Calculated properties

SrAl2SnO6 in R3 by MACE-MPA-0 (machine-learned potential) => lowest optical phonon at the zone centre (negative if imaginary) 136.9 cm⁻¹
WMo3N4 in P63mc, at 7.5 GPa by r2SCAN meta-GGA => change in volume -1.999 %
BiFeO$_3$ in R3c, biaxially strained by +0.5% in the (0001) plane by DFT (PBEsol) (remark: not the ground state) => volume 11.6 Å³ per atom [experiment: unstrained BiFeO3 (R3c): volume 12.48 Å³/atom (diffraction)]
Pb$_3$LaTa$_3$O$_{12}$ in R3m, uniaxial [0001] strain of +2% by PET-OMAD-S+D3(BJ) (machine-learned potential) => energy relative to the unstrained cell 2.377 meV/atom, uniaxial stress, positive in tension 2.602 GPa
PtTe in Fm-3m by WC => density of states within about 0.2 eV of the Fermi level 0.527 states/eV per atom, mean Fermi velocity 11.34 10⁵ m/s
InBNSb in Pmm2 by vdW-DF-C09 => energy of formation 0.17 eV per atom
ordered Sn$_{0.25}$Si$_{0.75}$C in Amm2, uniaxial [100] strain of +1.6% by DFT (PBEsol) => lattice constant a 3.251 Å, lattice constant b 6.421 Å, lattice constant c 9.016 Å, density 4.430 g/cm³, mean distance to the nearest neighbour 1.918 Å, shortest distance from Sn to its first shell of neighbours 2.080 Å
ScSi$_3$ in Pm-3m by optB86b-vdW (remark: doubtful) => density of states within about 0.2 eV of the Fermi level 0.449 states/eV per atom, mean Fermi velocity 6.962 10⁵ m/s